{"formula": "rock-salt cadmium sulfide", "sg": "Fm-3m", "measured": "CdS (F-43m): volume = 24.81 Å³/atom (diffraction)", "xc": "LDA", "volume [Å³/atom]": 19.0}
{"formula": "RuIr", "sg": "P4/mmm", "xc": "PW91", "volume [Å³/atom]": 14.1}
{"formula": "CaSe₂", "sg": "I4/mmm", "xc": "PBE+D3(BJ)", "volume [Å³/atom]": 25.1}
{"formula": "Ta2S5", "sg": "C2/m", "case": "at 2 GPa", "xc": "PBEsol", "volume [Å³/atom]": 23.6}
{"formula": "SiGe", "sg": "Amm2", "case": "+2.4% biaxial strain in the (100) plane", "xc": "LDA", "volume [Å³/atom]": 21.4}
{"formula": "ordered HfS₀.₂₅Se₁.₅Te₀.₂₅", "sg": "Pm", "case": "+2.4% isotropic strain within the (001) plane", "xc": "PBE+D3(BJ)", "volume [Å³/atom]": 25.4}
{"formula": "Ti₃Nb₂N₅", "sg": "R-3m", "xc": "PBEsol", "volume [Å³/atom]": 9.8}
{"formula": "K₂W₃O₉", "sg": "P-3m1", "case": "-0.5% strain applied along the [11-20] axis", "xc": "MACE-MPA-0 (machine-learned potential)", "volume [Å³/atom]": 13.5}
{"formula": "CdI2-type palladium ditelluride", "case": "6 GPa", "measured": "PdTe2 (P-3m1) at ambient pressure: volume = 23.90 Å³/atom (113 K, diffraction)", "xc": "PET-MAD-S 1.6 (machine-learned potential)", "volume [Å³/atom]": 22.9}
{"formula": "In₂Al₃NP₄", "sg": "R3m", "case": "2 GPa", "xc": "SevenNet-0 (machine-learned potential)", "volume [Å³/atom]": 20.0}
{"formula": "zinc germanium nitride", "sg": "P3m1", "measured": "ZnGeN2 (Pna21): volume = 11.40 Å³/atom (diffraction)", "xc": "PET-MAD-S 1.6 (machine-learned potential)", "volume [Å³/atom]": 11.5}
{"formula": "HfSiO", "sg": "P4/nmm", "xc": "PET-MAD-S 1.6 (machine-learned potential)", "volume [Å³/atom]": 12.9}
{"formula": "Ba2PbSnO6", "sg": "P4/mmm", "xc": "PET-OMAD-S (machine-learned potential)", "volume [Å³/atom]": 15.0}
{"formula": "Mg₆ZnO₇", "sg": "R-3m", "case": "-2.25% isotropic strain within the (10-10) plane", "xc": "PBEsol", "volume [Å³/atom]": 9.1}
{"formula": "PbGeSSe", "sg": "Pmc2₁", "xc": "PET-OMAD-S (machine-learned potential)", "volume [Å³/atom]": 23.6}
{"formula": "Cu2HgSiTe4", "sg": "Ama2", "xc": "r2SCAN", "volume [Å³/atom]": 28.1}
{"formula": "PbGa", "sg": "I-4m2", "xc": "MACE-MPA-0 (machine-learned potential)", "volume [Å³/atom]": 26.7}
{"formula": "Ag₃GaO₃", "sg": "R32", "xc": "PBEsol", "volume [Å³/atom]": 14.4}
{"formula": "ordered Sn₀.₅Ge₀.₂₅Si₀.₂₅O₂", "sg": "Pmmm", "case": "+2% isotropic strain within the (100) plane", "xc": "MACE-MPA-0 (machine-learned potential)", "volume [Å³/atom]": 11.1}
{"formula": "wolframite-type scandium niobate", "case": "-2% isotropic strain within the (001) plane", "xc": "rSCAN", "volume [Å³/atom]": 11.5}
{"formula": "In₃NPAs", "sg": "Cm", "case": "+1.6% strain applied along the [001] axis", "xc": "PET-OMAD-S (machine-learned potential)", "volume [Å³/atom]": 22.5}
{"formula": "BaAl4", "sg": "I4/mmm", "case": "at 4 GPa", "xc": "optB86b-vdW", "volume [Å³/atom]": 22.0}
{"formula": "germanium dioxide", "sg": "I-4m2", "case": "+2% isotropic strain within the (100) plane", "measured": "unstrained GeO2 (P42/mnm): volume = 9.20 Å³/atom (diffraction)", "xc": "PET-MAD-S 1.6 (machine-learned potential)", "volume [Å³/atom]": 17.4}
{"formula": "Pb2HfTiO6", "sg": "Pmm2", "case": "+1.5% uniaxial strain along [010]", "xc": "PBE", "volume [Å³/atom]": 14.0}
{"formula": "Hg₃Zn₃SeTe₅", "sg": "P3m1", "case": "+0.5% isotropic strain within the (0001) plane", "xc": "PBEsol", "volume [Å³/atom]": 30.3}
{"formula": "Ba₂HfMnO₆", "sg": "P4/mmm", "xc": "PBE+U", "volume [Å³/atom]": 13.8}
{"formula": "K6TaNbSe16", "sg": "C2", "case": "+2% biaxial strain in the (001) plane", "xc": "SevenNet-0 (machine-learned potential)", "volume [Å³/atom]": 32.2}
{"formula": "tetrairon nitride", "sg": "Pm-3m", "measured": "Fe4N (P-43m): volume = 10.89 Å³/atom (diffraction)", "xc": "PBE", "remark": "doubtful", "volume [Å³/atom]": 11.0}
{"formula": "In₂NP", "sg": "P3m1", "xc": "PBE+SOC", "volume [Å³/atom]": 21.4}
{"formula": "Pd2GeSi", "sg": "Pmn21", "case": "-3% biaxial strain in the (010) plane", "xc": "PET-OMAD-S (machine-learned potential)", "volume [Å³/atom]": 14.8}
{"formula": "FeCoB2", "sg": "Pmn21", "case": "+1% biaxial strain in the (001) plane", "xc": "PET-OMat-S (machine-learned potential)", "volume [Å³/atom]": 8.0}
{"formula": "CsCl-type RuSi", "sg": "Pm-3m", "xc": "PET-MAD-S 1.6 (machine-learned potential)", "volume [Å³/atom]": 12.4}